r2SCAN+rVV10 predicts that Cu5InSe4 in P1 has a formation energy from the elements of -0.24 eV atom⁻¹.

r²SCAN gives CuIr3O8 in Immm a formation energy from the elements of -0.87 eV atom⁻¹.

r²SCAN predicts that Li4InO2 in P-3m1 has a formation energy from the elements of -1.68 eV atom⁻¹.

r²SCAN predicts that chromium(III) nitride in Pm-3m has a formation energy from the elements of -0.21 eV atom⁻¹. In the lab, CrN (Fm-3m) shows a formation enthalpy of -123.1 kJ/mol (298 K).

r²SCAN predicts that W3SiN5 in P-31m has a formation energy from the elements of -0.63 eV atom⁻¹.

r²SCAN predicts that Cu5ScO4 in P2/c has a formation energy from the elements of -1.26 eV atom⁻¹.

r²SCAN gives Na4Sn2OsVO12 in P-1 a formation energy from the elements of -1.78 eV atom⁻¹.

r²SCAN gives V6Mo13N20 in P-31m a formation energy from the elements of -0.70 eV atom⁻¹.

r2SCAN+rVV10 predicts that bismuth arsenide in C2/m has a formation energy from the elements of 0.01 eV atom⁻¹.

r2SCAN+rVV10 gives BiNbO5 in Immm a formation energy from the elements of -1.73 eV atom⁻¹.

r²SCAN gives NbPSe in Immm a formation energy from the elements of -0.83 eV atom⁻¹.

r²SCAN gives Rh5B2 in C2/c (no spin) a formation energy from the elements of -0.23 eV atom⁻¹.

r2SCAN+U predicts that ZrTiVO6 in P2_12_12_1 has a formation energy from the elements of -3.19 eV atom⁻¹.

r²SCAN predicts that HfCoSn in P-62m has a formation energy from the elements of -0.38 eV atom⁻¹.

r²SCAN predicts that Ga7B3 in P-3 has a formation energy from the elements of 0.16 eV atom⁻¹.

r2SCAN+U predicts that FeVF7 in Imma has a formation energy from the elements of -2.82 eV atom⁻¹.

r2SCAN+U predicts that beta-ferrous molybdate in C2/m has a formation energy from the elements of -1.84 eV atom⁻¹. When FeMoO4 (C2/m) is measured, the formation enthalpy is -1060 kJ/mol (298 K, Kubaschewski's thermochemical tables).

r2SCAN+U+rVV10 gives Fe3(PO4)(OH)6·6H2O in P1 a formation energy from the elements of -1.31 eV atom⁻¹.

r2SCAN+rVV10 gives KNbSe2 in P6_3/mmc a formation energy from the elements of -1.20 eV atom⁻¹.

r2SCAN+rVV10 gives Bi2Al4O8(O2) in Pbam a formation energy from the elements of -2.48 eV atom⁻¹.

r²SCAN predicts that YTiN2 in P4/nmm has a formation energy from the elements of -1.64 eV atom⁻¹.

r2SCAN+U predicts that NdCuO3 in Pbcm has a formation energy from the elements of -2.23 eV atom⁻¹.

r²SCAN predicts that Ta5Sn4 in P4/m has a formation energy from the elements of 0.16 eV atom⁻¹.

r2SCAN+U gives CuMgV2O6 in P2/c a formation energy from the elements of -2.30 eV atom⁻¹.

r2SCAN+U gives Cr2O(SO4)2 in C2/c a formation energy from the elements of -1.70 eV atom⁻¹.

r²SCAN gives Co3Cu5 in R-3m a formation energy from the elements of 0.04 eV atom⁻¹.

r2SCAN+rVV10 predicts that Pd2Bi in C2/m has a formation energy from the elements of -0.22 eV atom⁻¹.

r2SCAN+rVV10 gives Ga2SnO3 in C2/m a formation energy from the elements of -1.73 eV atom⁻¹.

r2SCAN+rVV10 gives CuSc2O3(TeO3) in Pca2_1 a formation energy from the elements of -2.40 eV atom⁻¹.

r2SCAN+rVV10 predicts that MgSnSe in P3m1 has a formation energy from the elements of -0.80 eV atom⁻¹.

r²SCAN gives trigermanium tetranitride in Pnma a formation energy from the elements of 0.06 eV atom⁻¹. As measured, Ge3N4 (phase not stated) has a formation enthalpy of -15.1 kcal/mol (298 K).

r²SCAN predicts that Li2BaI4 in I422 has a formation energy from the elements of -1.65 eV atom⁻¹.